Crystal	Symmetry	Case	Theory	Remark	Result	observed
tetragonal CrTiCa2O6	P4/mmm, No. 123	under an applied pressure of 4 GPa	GGA-PBEsol	-	magnetic moment per atom 0.20 μB per atom	-
orthorhombic Hf2ScRbO6	Amm2, No. 38	-	GGA-PBE	doubtful	electron effective mass m* 1.91 m₀	-
half-Heusler PtTiGe	F-43m, No. 216	-	LDA	-	lattice parameter a 5.871 Å; density ρ 10.36 g/cm³; mean NN distance 2.542 Å	a = 5.935 Å (powder, diffraction)
tetragonal OsZrSr3O7	I4mm, No. 107	-	SevenNet-0 (machine-learned potential)	-	volume 14.7 Å³ per atom	-
monoclinic Nb3TaAs2P2	Cm, No. 8	-0.8% uniaxial strain parallel to [010]	PET-OMat-S (machine-learned potential)	-	volume 16.9 Å³ per atom	-
monoclinic Pd4Ni2Ge2Si	Pm, No. 6	-	r²SCAN	-	calculated energy gap 0.00 eV	-
rhombohedral LuKS2	R-3m, No. 166	under an applied pressure of 2 GPa	GGA-PBE	-	calculated E_g (direct) 3.079 eV	-
tetragonal Fe2LiNaP2	P4mm, No. 99	(001)-plane biaxial strain: +1%	revPBE	-	N(E) within ~0.2 eV of E_F 0.436 states/eV per atom	-
SiH	P-3m1	-	GW (G0W0 from PBE)	-	calculated E_g (direct) 3.193 eV	-
tetragonal Al2RhIr	P4/mmm, No. 123	-	GGA-PBEsol	-	K_0 231 GPa	-
rock-salt MnO	Fm-3m, No. 225	-	RPBE	not the ground state	N(E) within ~0.2 eV of E_F 0.311 states/eV per atom; avg. Fermi velocity v_F 2.890 10⁵ m/s; DOS spin polarization near E_F 44.76 %; maximum local spin moment 4.348 μ_B	ordered moment 5 μB (for Mn, neutron diffraction)
tetragonal Ni3Pt2Fe2	I4/mmm, No. 139	-	MACE-MPA-0 (machine-learned potential)	-	elastic stiffness constant C44 111.9 GPa; Hill-averaged Poisson ratio 0.315; speed of sound (longitudinal, polycrystalline) 4.929 km/s; polycrystalline transverse sound velocity 2.560 km/s; θ_D^el 364.4 K	-